SnSi4Ge4C in Cm, +2.25% biaxial strain in the (100) plane by PET-OMat-S (machine-learned potential) => volume 21.1 Å³/atom
Bi4SSeTe4 in R3m, -1% uniaxial strain along [11-20] by HSE06 => calculated smallest direct gap 0.506 eV
barium tungsten oxide (BaWO4) in I4_1/amd by vdW-DF2 => volume 20.4 Å³/atom
RbAgSiCl6 in P312 by SevenNet-0+D3(BJ) (machine-learned potential) => lowest optical phonon at the zone centre (negative if imaginary) -26.24 cm⁻¹
Na2Li2TiS2O2 in C2/m, at 8 GPa by HSE06 => calculated band gap 0.95 eV
CdMg3S2Te2 in R3m by SevenNet-0 (machine-learned potential) => bulk modulus 40 GPa
Be2Zn5S7 in R3m, +1% biaxial strain in the (0001) plane by HSE06 => calculated band gap 3.68 eV
ScPd6In2 in P-62m by r2SCAN => bulk modulus 137 GPa
fcc argon in Fm-3m by rVV10 => shear modulus (Hill average) 2.35 GPa, Young's modulus (Hill average) 6.02 GPa, elastic constant C11 6.35 GPa, elastic constant C12 3.79 GPa, elastic constant C44 3.52 GPa [experiment: shear modulus 1 GPa (solid, 76.8 K, Hill average of single-crystal elastic constants), Young's modulus 2.6 GPa (solid, 76.8 K, Hill average of single-crystal elastic constants), C11 2.33 GPa (single crystal, 82 K, Brillouin scattering), C12 2.39 GPa (fcc, 10 K), C44 0.98 GPa (solid, single crystal, 80 K)]
Mo4Pd4AgAu3 in C2 by PET-OMat-S (machine-learned potential) (remark: without LO-TO splitting) => highest zone-center phonon 214 cm-1
La2ZnPtO6 in C2/m by HSE06 => calculated smallest direct gap 3.414 eV
copper zinc silicon selenide (Cu2ZnSiSe4) in Pmn2_1, -1% biaxial strain in the (010) plane by SevenNet-0 (machine-learned potential) => energy relative to the unstrained cell 1.146 meV/atom, mean in-plane stress, positive in tension -0.836 GPa